First-principles data

At the r2SCAN meta-GGA level, UZrSi (0 0 1) (P4/nmm, no. 129) shows a surface energy γ of 1.7 J m⁻². According to r2SCAN+U, NaVTeO₆ (R3, no. 146) has a mass density of 4.87 g/cm³ and a ΔE vs. competing phases of 132 meV per atom. According to r2SCAN meta-GGA, TbRhIn (P-62m, no. 189) (remark: 4f levels left out) has a calculated band gap of 0.0 eV. According to r2SCAN+rVV10, the (111) surface of Rb2Cd2O3 (C2/m) has a surface energy γ of 0.5 J m⁻². According to r2SCAN+rVV10, Ba₂Pt₂BCl₂ (I4/mmm, no. 139) has a mass density of 7.47 g/cm³, a ΔE vs. competing phases of 59 meV per atom, a cohesive energy E_c of 5.32 eV atom⁻¹ and an electronic DOS g(E_F) of 0.28 per eV per atom. At the r2SCAN meta-GGA level, Cu: the Cu(111) surface with 2 Si and 2 H added, structure 2f2514 shows an energy change from the start of -1.72 eV. At the PBE with spin-orbit coupling, by independent particles and with the shift to HSE06's gap, at long wavelengths level, anti-CdCl2-type Cs2O (R-3m) (gap: HSE06, wavelength: 589, thickness: 500) shows a n(0) (IPA, with SOC) of 2.06 and a long-wavelength birefringence in the independent-particle approximation with spin-orbit coupling of 0.001. According to RPBE, Mn₄Al₅Sn (0 0 1) (P4/nmm, no. 129) has an energy of chlorine adsorption with the revised Perdew–Burke–Ernzerhof (RPBE) functional of -0.39 eV. At the VASP (RPBE) level, Pd/Ir(111) at 90 °C shows a minimum energy change for swapping with a second-layer atom of 0.57 eV, a thermal desorption temperature of 322 K and a CO* coverage of 0.49 ML. According to VASP (HSE06 single points, Freysoldt), fourfold vacancy beside Ti in ZrO2 at Δμ(O) = −4 eV (remark: Fermi level 2 eV below the conduction edge) has an energy of formation of 1.79 eV. In the lab, Gd2CCl2 (P-3m1) shows a volume of 23.20 Å³/atom (diffraction). According to r2SCAN+rVV10, 1T-Gd₂CCl₂ (P-3m1, no. 164) has a cell volume per atom of 22 Å³/atom. According to r2SCAN meta-GGA, interstitial H in YCo3 (C2/m) has a single-atom hydrogen binding energy in the host of 0.18 eV, a lattice volume expansion due to a single hydrogen interstitial of 0.8 Å³ and a change in total magnetization of the cell upon insertion of one H atom of -0.45 Bohr magnetons.